Calculated properties

Crystal	Symmetry	Case	Method	Remark	Result	experimental value
Nb₂CN	R-3m, #166	(11-20) surface plane, 4.7 Å thick film	PBE	doubtful: it includes the strain energy of another functional's geometry	surface energy 2.71 J m-2	-
InLiO	P4/mmm	(110) surface, 10.7 Å film	PBE	-	mean NN distance 2.113 angstrom; separation of the film's two opposite outermost atomic planes 9.169 angstrom; shortest interatomic contact 1.967 angstrom	-
WMoO₆	P4mm, #99	point defect Nb_W, 1 of 4 replaced	vdW-DF-C09	doubtful: it includes the strain energy of another functional's geometry	ΔE_sub -0.08 eV	-
rock-salt TaC	Fm-3m	(110) surface, 14.3 Å film	SCAN	-	work function φ 4.09 eV	TaC (Fm-3m): work function 4.38 eV
Na4H3F	P4/mmm	(110) surface, 4.7 Å film	HSE06@PBE	-	calculated lowest direct band-gap energy E_dir 4.165 eV	-
InN	-	(11-20) surface plane, 5.3 Å thick film	PBEsol	-	calculated Eg 0.41 eV	bulk InN (P63mc): band gap 0.7 eV (approximate)
CoMn	Pm-3m, #221	(110) surface plane, 6.0 Å thick film	PBEsol	-	DOS within ~0.2 eV of EF 1.204 states/eV per atom; degree of spin polarisation around EF 25.39 %; maximum local spin moment 3.190 μ_B	-
IrNiGe₂	Pmn2₁, #31	(100) surface plane, 7.2 Å thick film	PBEsol	-	mean NN distance 2.373 angstrom; separation of the film's two opposite outermost atomic planes 5.513 angstrom; shortest interatomic contact 2.327 angstrom	-
BP	-	(110)-oriented film, thickness of about 8 Å, with substitution of the outermost P by Sb	LDA	-	DOS within ~0.2 eV of EF 0.257 states/eV per atom	-
Sr₂MgH₆	P-3m1, #164	(10-10) surface plane, 4.7 Å thick film	PBE0@PBE	-	calculated Eg 2.64 eV	-
MgCoGeO4	Imma	neutral Mg-on-Co antisite, 28-atom cell	PBEsol	-	average displacement of first-nearest-neighbor atoms away from the defect site 0.013 angstrom; maximum atomic displacement in the host lattice 0.016 angstrom	-
TaMo	Cmmm, #65	(100) surface plane, 6.5 Å thick film	r2SCAN	-	surface energy 3.57 J m-2	-
YCl₃	C2/m, #12	-	PBE+D3(BJ)	-	reciprocal of the direction-averaged inverse hole effective mass 1.490 m_e	-
Hf₂Cd	I4/mmm, #139	(001) surface plane, 6.9 Å thick film	PBE	-	work function φ 4.08 eV	-
Pt3Ag	Cmmm	neutral Pt vacancy (site 1 of 2), under +0.5% of biaxial strain in the (110) plane, 32-atom cell, Pt-rich	PET-OMAD-S (machine-learned potential)	-	defect formation enthalpy ΔHf 1.35 eV	-
Ga₂AlP₂Sb	I-4m2, #119	(100) surface plane, 8.1 Å thick film	PBE	-	surface energy 0.60 J m-2	-
KInS2	I-42d	-	PBE	-	reciprocal of the direction-averaged inverse hole effective mass 0.747 m_e	-
InGaN₂	P3m1, #156	-	PBEsol	-	length of lattice vector a 3.357 angstrom; unit-cell parameter c 5.503 angstrom; crystallographic density Dx 6.574 g/cc; mean NN distance 1.995 angstrom; average distance between Ga and its 4 nearest neighbours 1.999 angstrom	-
Ag	-	-	PBEsol	-	atomic volume 16.7 Å^3/atom	volume 17.05 Å³/atom (293 K, diffraction)
TaNbAsP	Imm2	(010) surface, 6.8 Å film	LDA	-	work function φ 4.93 eV	-
ZrTiSi₂	Pmn2₁, #31	(100) surface plane, 7.4 Å thick film	PW91	-	work function φ 3.75 eV	-
Al3PAsSb	Cm	(010) surface, 8.2 Å film	HSE06@PBE	-	calculated Eg 1.71 eV	-
Be₂Cd₂HgTe₅	R3m, #160	(11-20) surface plane, 6.4 Å thick film	LDA	-	mean NN distance 2.555 angstrom; separation of the film's two opposite outermost atomic planes 5.088 angstrom; shortest interatomic contact 2.344 angstrom	-
Bi₆Te₆SeS₂	-	isolated sheet	PBE	doubtful: it includes the strain energy of another functional's geometry	E_f -0.27 eV per atom	-